Calculated properties

formula  space group  case  method  remark  result  lab value
ordered Sn₀.₂₅Si₀.₇₅O₂  #65  -  DFT (PBEsol)  -  Debye temperature from elastic constants 892.2 K  -
NbAg₃Se₂Te₂  #35  -  r2SCAN meta-GGA  -  lowest q = 0 optical phonon frequency ν_opt (minus sign if imaginary) 36.72 cm-1; relative permittivity εr (electronic contribution, averaged over directions) 6.088; n∞ (orientational average) 2.467  -
Zn₂SnK₂Te₄  #12  -  PET-MAD-S 1.6 (machine-learned potential)  -  compression modulus 20 GPa  -
Li2Zn  Cmcm  -  SevenNet-0 (machine-learned potential)  -  average volume per atom 15.8 Å3/atom  -
Ga₂AgGe₅  #69  -  DFT (PBEsol)  -  lowest q = 0 optical phonon frequency ν_opt (minus sign if imaginary) -43.40 cm-1  -
Au2Al2Se3Te  C2  -  r2SCAN+D3(BJ)  -  average volume per atom 25.1 Å3/atom  -
CdAuCuGeS₃Te  #1  external pressure of 2 GPa  HSE06 hybrid DFT  doubtful: two programs disagree under PBEsol  calculated direct band gap 0.998 eV  -
AlBAsSb  R3m  -  SevenNet-0 (machine-learned potential)  doubtful: it relaxed to a cell whose proportions differ from the given one's by over 8%  ΔEf 0.18 eV per atom  -
ordered Mg₀.₅Cd₀.₅SiSbAs  #5  -  HSE06 hybrid DFT  -  max. Γ phonon freq. (computed cell) 372.4 cm-1; energy relative to the composition-weighted average of MgCdSi₂As₄ and MgCdSi₂Sb₄ in their I-4 forms 25.42 meV/atom  -
YGe3  Cmcm  +0.8% biaxial strain in the (010) plane  r2SCAN-L  -  calculated band gap 0.00 eV  -
AgGa5Te8  P-42m  -  PET-OMat-S (machine-learned potential)  -  G_VRH 14.94 GPa; VRH-averaged elastic modulus E 37.74 GPa; elastic constant C11 41.11 GPa; elastic constant C12 23.83 GPa; elastic constant C13 17.64 GPa; elastic constant C33 39.19 GPa  -
Sr2ZnO2Br2  C2/m  -  DFT (PBEsol)  doubtful: two programs disagree under PBEsol  harmonic average of the effective mass of holes over crystal directions 1.708 m₀  -
D019 WCo3  P63/mmc  +1.5% biaxial strain in the (10-10) plane  r2SCAN meta-GGA  -  average volume per atom 11.6 Å3/atom  unstrained WCo3 (P63/mmc): volume = 11.69 Å³/atom (diffraction)
K2Li4LaAcAs4  C2/m  +0.5% biaxial strain in the (001) plane  DFT (PBEsol)  -  lowest q = 0 optical phonon frequency ν_opt (minus sign if imaginary) 66.43 cm-1  -
Al₂PtIr  #67  -  PET-OMAD-S (machine-learned potential)  without LO-TO splitting  highest Γ-point phonon frequency 423 cm-1  -
ZrTeS4  C2/m  -  r2SCAN+D3(BJ)  -  average volume per atom 23.7 Å3/atom  -